[HISS] IrCdRbCl6 [P312]: V/N = 29.9 Å³ per atom
[SG4] NiAuY [Imma]: V/N = 17.5 Å³ per atom
[OFR2] RuLu [Pm-3m]: V/N = 17.9 Å³ per atom [experiment: volume = 18.45 Å³/atom (diffraction)]
[r2SCAN+D4] GaAlZn2Ag2Te6 [P1]: V/N = 29.6 Å³ per atom
[r2SCAN meta-GGA] Rb2PI5 [I4mm]: V/N = 45.6 Å³ per atom
[HSE06 hybrid DFT] In2Ga2Se3S [Pm] (remark: doubtful: the cell may not be fully relaxed): V/N = 31.1 Å³ per atom
[r2SCAN+rVV10] MnNbPt2 [P4/mmm]: V/N = 15.1 Å³ per atom
[r2SCAN meta-GGA] In2AlGaPAs3 [Pmm2]: V/N = 24.8 Å³ per atom
[DFT-LDA] In4LaY [F-43m]: V/N = 24.6 Å³ per atom
[SevenNet-0 (machine-learned potential)] V5Fe [Cmmm]: V/N = 12.9 Å³ per atom
[DFT-LDA] AlGaIn4P2As4 [P1]: V/N = 24.7 Å³ per atom
[r2SCAN meta-GGA] Ti2NbSi2 [P4/mbm]: V/N = 15.3 Å³ per atom
[MACE-MPA-0 (machine-learned potential)] ordered Mg0.5Hg0.5O [R-3m], +1% axial strain in the [1-100] direction: V/N = 14.1 Å³ per atom
[DFT (PBEsol)] Ni2In-type barium difluoride: V/N = 16.4 Å³ per atom [experiment: BaF2 (Fm-3m): volume = 19.86 Å³/atom (diffraction)]
[BEEF-vdW] Ti2S [P63/mmc]: V/N = 16.1 Å³ per atom [experiment: Ti2S (Pnnm): volume = 14.72 Å³/atom (diffraction)]
[mBEEF] TiZrHfN3 [P3m1]: V/N = 10.9 Å³ per atom
[r2SCAN+D3(BJ)] WAl2Ba3O9 [P-3m1]: V/N = 12.3 Å³ per atom
[B1WC] Cd3BiClI2 [Pm]: V/N = 38.0 Å³ per atom
[rVV10] ZnSe2C2O6F6 [R-3]: V/N = 14.3 Å³ per atom
[WC] La3Ga2 [I4/mmm]: V/N = 27.5 Å³ per atom
[r2SCAN+rVV10] Ni4Zn3Al [I4/mmm], at 5 GPa: V/N = 11.2 Å³ per atom
[DFT (PBEsol)] NaGeP [P3m1]: V/N = 21.5 Å³ per atom
[HSE06 hybrid DFT] MgBaO2 [P3121]: V/N = 16.9 Å³ per atom
[rVV10] GaBr2I [P-1], at 2 GPa: V/N = 30.9 Å³ per atom